Simulation summary

According to HSE06, SrZnC2O6 (space group R-3) (+1.5% biaxial strain in the (10-10) plane, other dimensions held) has a calculated band gap of 5.93 eV.

At the optB88-vdW level, In4AlAs3Sb2 (space group R3m) (biaxially strained by +1.5% in the (0001) plane, cell otherwise fixed) shows a density of states within about 0.2 eV of the Fermi level of 0.043 states/eV per atom.

According to r²SCANh, Cs2BaMnBr6 (space group P-3m1) has a net magnetic moment of 0.50 μB per atom.

According to HSE06, AgCuZnSiSe4 (space group I-4) (-0.5% biaxial strain in the (100) plane) has a lattice constant c of 11.64 Å, a density of 5.275 g/cm³, a mean distance to the nearest neighbour of 2.380 Å, a shortest distance from Si to its first shell of neighbours of 2.297 Å, a longest distance from Si to its first shell of neighbours of 2.297 Å and a strain normal to the (100) plane of 0.603 %.

According to r2SCAN, TaVGe2Si2 (space group Amm2) has a density of 8.266 g/cm³, a mean distance to the nearest neighbour of 2.661 Å, a lattice constant a of 4.621 Å, a lattice constant b of 4.628 Å, a lattice constant c of 8.141 Å and a mean distance from the V site to its 10 nearest neighbours of 2.682 Å.

According to PBEsol, YAlO3 (yttrium orthoaluminate) (space group P3m1) has a calculated smallest direct gap of 3.040 eV.

According to PBEsol, Sc3O (space group R-3c) has an elastic constant C33 of 179.9 GPa, an elastic constant C44 of 57.95 GPa, a Poisson's ratio (Hill average) of 0.267, a longitudinal speed of sound in a polycrystal of 6.662 km/s, a transverse speed of sound in a polycrystal of 3.758 km/s and an elastic Debye temperature of 482.4 K.

At the HSE03 level, Mn2FeSi (space group F-43m) (lattice parameters set to Mn2FeGe values) shows a density of states within about 0.2 eV of the Fermi level of 0.523 states/eV per atom, a spin polarisation near the Fermi level of -61.91 % and a largest spin moment on one atom of 4.172 μB.

At the r2SCAN level, zinc-blende BP (space group F-43m) (-1% uniaxial strain along [110]) shows a calculated smallest direct gap of 3.484 eV. In the lab, BP (F-43m) shows a smallest direct gap of 4.25 eV (film, photo- and electroreflectance).

At the PET-OMat-S (machine-learned potential) level, Y2Pt3CuAl2 (space group P3m1) shows a lowest optical phonon at the zone centre (negative if imaginary) of 64.99 cm⁻¹.

According to PBEsol, Mg2PbZnSe4 (space group I-42m) has a bulk modulus of 45 GPa.

At the evGW@r²SCAN level, Tl3VO4 (space group Imm2) (-1.5% uniaxial strain along [100]) shows a calculated smallest direct gap of 4.378 eV.

According to r²SCAN+rVV10, NiCo (space group Pm-3m) has a volume of 10.9 Å³ per atom.

According to HSE06, LaNbO4 (lanthanum niobate) (space group I4_1/a) (+1.6% isotropic strain within the (001) plane) has a volume of 14.4 Å³ per atom. Experiment gives unstrained LaNbO4 (C2/c) a volume of 13.95 Å³/atom (diffraction).

According to HSE06, wolframite-type zinc tungstate has a shortest distance from O to its first shell of neighbours of 1.779 Å and a longest distance from O to its first shell of neighbours of 2.136 Å.

At the MGGAC level, BaMgAu2Si2 (space group P-3m1) shows a density of states within about 0.2 eV of the Fermi level of 0.402 states/eV per atom.

According to PBEsol, Hf5NbAu2 (space group P-4m2) has a formation energy of -0.31 eV per atom.

At the PET-OMat-S (machine-learned potential) level, NbCo2 (space group Immm) shows a volume of 13.1 Å³ per atom. Measurements on NbCo2 (Fd-3m) find a volume of 12.95 Å³/atom (diffraction).

According to PET-OMAD-S+D3(BJ) (machine-learned potential), β-Al2TiO5 (space group Cmcm) has a volume of 10.0 Å³ per atom.

According to SCAN, AlInGaAsP2 (space group C222_1) (remark: doubtful: it includes the strain energy of another functional's geometry) has an energy of mixing from In2GaAsP2 and Al2GaAsP2 in the I-4m2 structure of -0.844 meV/atom.

According to LDA, Rb2CaI3Cl (space group Immm) has a lowest optical phonon at the zone centre (negative if imaginary) of -34.82 cm⁻¹.

At the HSE06 level, NaYOsH6 (space group F-43m) shows a lowest optical phonon at the zone centre (negative if imaginary) of 154.6 cm⁻¹.

At the SevenNet-l3i5 (machine-learned potential) level, MgAgSeSO6 (space group Cm) shows a volume of 15.5 Å³ per atom.

At the PBEsol+SOC level, VIr2Zn (space group P4/mmm) shows a density of states within about 0.2 eV of the Fermi level of 0.801 states/eV per atom.

At the HSE06 level, Ga3InAsSb2P (space group Pm) (remark: doubtful) shows a hole mass (harmonic mean over directions) of 0.103 m_e.

At the PBEsol level, AuGa5 (space group P-62m) shows a density of states within about 0.2 eV of the Fermi level of 0.341 states/eV per atom.

At the HSE06 level, NiAs-type chromium monotelluride (remark: without LO-TO splitting) shows a highest zone-center phonon frequency of 207 cm⁻¹.

At the rVV10 level, PF3 (phosphorus trifluoride) (space group Ama2) shows a volume of 16.7 Å³ per atom.

At the PBEsol level, P2O2Se (space group I4/mmm) shows a density of states within about 0.2 eV of the Fermi level of 0.144 states/eV per atom.

According to PBEsol+U+SOC, LuZnSn2 (space group P4/nmm) has a density of states within about 0.2 eV of the Fermi level of 0.409 states/eV per atom.

According to SOGGA, CdP2 (cadmium diphosphide) (space group P-3m1) (remark: doubtful: it includes the strain energy of another functional's geometry) has a formation energy of 0.13 eV per atom.

At the HSE06 level, Cu2Ga3 (space group P-3m1) (on the lattice of Cu2Al3) shows a density of states within about 0.2 eV of the Fermi level of 0.309 states/eV per atom.